Calculated properties

| Formula | Space group | Case | experiment | Method | Remark | Result |
|---|---|---|---|---|---|---|
| tetragonal tin zinc oxide (Sn2ZnO3) | P4/nmm, tetragonal | - | - | PBE+D3(BJ) | - | lowest q = 0 optical phonon frequency ν_opt (minus sign if imaginary) -120.0 cm^-1 |
| hexagonal WTiNS | P-6m2, hexagonal | - | - | PET-OMat-S (machine-learned potential) | - | Voigt–Reuss–Hill shear modulus 47.58 GPa; Young's modulus (Voigt–Reuss–Hill average) 130.0 GPa; C11 199.5 GPa; C12 103.6 GPa; C13 181.4 GPa; C33 299.4 GPa |
| monoclinic SiO2 | C2, monoclinic | - | SiO2 (amorphous): electron mass = 0.5 m_e (film, tunnelling effective mass, thermally grown thin oxide, Fowler-Nordheim tunnelling) | PBE+D3 | - | conduction-band effective mass 3.69 m₀ |
| rhombohedral cadmium chloride (CdCl2) | R-3m, rhombohedral | (0001) biaxial strain, ε = +2% | - | r2SCAN+D3(BJ)-ATM | - | static dielectric constant κ 7 |
| tetragonal lithium indium phosphide (Li5InP) | P4/mmm, tetragonal | - | - | PBE | - | lowest q = 0 optical phonon frequency ν_opt (minus sign if imaginary) 79.77 cm^-1 |
| monoclinic chromium nickel boride (CrNiB8) | C2/m, monoclinic | - | - | PBEsol | - | electronic DOS in a window of about ±0.2 eV centered on the Fermi energy 0.446 states/eV per atom; spin polarisation in the vicinity of the Fermi level -2.12 %; maximum spin magnetic moment on a single atom 0.109 μB |
| SbAlNP | R3m | - | - | LDA | - | mean atomic volume 16 Å³/atom |
| Au2MgGeS4 | I-42m | - | - | MACE-MPA-0 (machine-learned potential) | without LO-TO splitting | top zone-centre optical mode 299 cm^-1 |
| rhombohedral cadmium hafnium oxide (CdHfO3) | R32, rhombohedral | - | - | PBEsol | - | mean atomic volume 13 Å³/atom |
| orthorhombic scandium iron aluminum oxide (Sc3Fe2AlO9) | Cmmm, orthorhombic | - | - | LAK | - | magnetization M 0.5 μB per atom |
| ZrS2 | P21/c | - | - | LDA | - | ΔE relative to P42/nmc -178.8 meV atom⁻¹ |
| thallium iodide (TlI) | - | two-dimensional crystal, in-plane strain: +3%, biaxial | - | SCAN | - | IP 5.7 eV |
| GeSi7 | Cm | +2.4% biaxial strain in the (001) plane | - | PBEsol | - | mean atomic volume 21 Å³/atom |
| beta-MnNi | - | - | volume = 13.23 Å³/atom (diffraction) | r2SCAN | - | mean atomic volume 12 Å³/atom |
| orthorhombic CrSiO4 | Cmmm, orthorhombic | - | - | MACE-MPA-0 (machine-learned potential) | - | lowest q = 0 optical phonon frequency ν_opt (minus sign if imaginary) 152.6 cm^-1 |
| ScAlN2 | P3m1 | on the lattice of InAlN2 | - | r2SCAN+rVV10 | - | computed direct gap Eg,dir 3.332 eV |
| monoclinic GeSn2N4 | P2_1/m, monoclinic | - | - | LDA | - | theoretical density 5.852 g/cm³; mean distance to the closest neighbouring atom 1.910 Å; unit-cell parameter a 8.456 Å; length of lattice vector b 3.286 Å; unit-cell parameter c 8.542 Å; conventional unit-cell parameter β 118.9 degrees |
| rhombohedral gadolinium gallium aluminum oxide (GdGa2AlO6) | R3, rhombohedral | -0.75% uniaxial strain parallel to [0001] | - | PBEsol | - | magnetization M 0.7 μB per atom |
| trigonal PbAg2AsI | P3m1, trigonal | - | - | HSE06@PBE | - | computed direct gap Eg,dir 1.232 eV |
| rhombohedral tin silicide (SnSi3) | R-3m, rhombohedral | - | - | PBEsol | - | electronic DOS in a window of about ±0.2 eV centered on the Fermi energy 0.518 states/eV per atom; average Fermi velocity 7.940 10⁵ m/s |
| HfTa3Si4 | Pmma | - | - | LDA | - | unit-cell parameter a 3.549 Å; length of lattice vector b 7.530 Å; unit-cell parameter c 9.347 Å; theoretical density 11.08 g/cm³; mean distance to the closest neighbouring atom 2.583 Å; minimum distance from Hf to its nearest neighbors 2.627 Å |
| TaTi3Si4 | Pmmm | - | - | PBEsol | - | electronic DOS in a window of about ±0.2 eV centered on the Fermi energy 0.571 states/eV per atom |
| LiCo6P4 | P-6m2 | +4.5% biaxial strain in the (10-10) plane | - | PBE | - | mean atomic volume 12 Å³/atom |
| W2SSe3 | - | two-dimensional crystal, -0.8% in-plane uniaxial strain perpendicular to the shortest lattice vector | - | r2SCAN | - | conduction-band effective mass 0.34 m₀ |
| hexagonal Sr2KAsBr2 | P-6m2, hexagonal | - | - | PBE+D3(BJ) | - | C13 12.31 GPa; C33 55.05 GPa; C44 14.07 GPa; νH 0.275; polycrystalline P-wave velocity 3.516 km/s; polycrystalline shear wave velocity 1.959 km/s |
| HfTaN2 | P-3m1 | - | - | PET-OMat-S (machine-learned potential) | - | formation energy from the elements -1.2 eV per atom |
| trigonal Ta2Mo2CN3 | P3m1, trigonal | - | - | PBE | - | electronic DOS in a window of about ±0.2 eV centered on the Fermi energy 0.312 states/eV per atom |
| monoclinic lithium silver aluminum oxide (Li2AgAl3O6) | C2/m, monoclinic | -2.4% (001) biaxial strain, out-of-plane dimension fixed | - | PBE+D3(BJ) | - | computed band gap Eg 2.6 eV |
| orthorhombic Mo2STe3 | Imm2, orthorhombic | (010) biaxial strain, ε = -1% | - | optB88-vdW | - | harmonic average of the effective mass of holes over crystal directions 1.033 m₀; E_strained − E_unstrained 2.639 meV atom⁻¹; average in-plane stress (tensile positive) -1.682 GPa |
| GaAlAsSb | P3m1 | - | - | SevenNet-l3i5 (machine-learned potential) | - | C44 21.29 GPa |
| MgS | P63mc | started as P63mc | - | PBEsol | - | computed band gap Eg 3.3 eV |
| PdPtNi2 | R-3m | - | - | r2SCAN+rVV10 | - | electronic DOS in a window of about ±0.2 eV centered on the Fermi energy 0.584 states/eV per atom; average Fermi velocity 5.046 10⁵ m/s; spin polarisation in the vicinity of the Fermi level -46.35 %; maximum spin magnetic moment on a single atom 0.996 μB |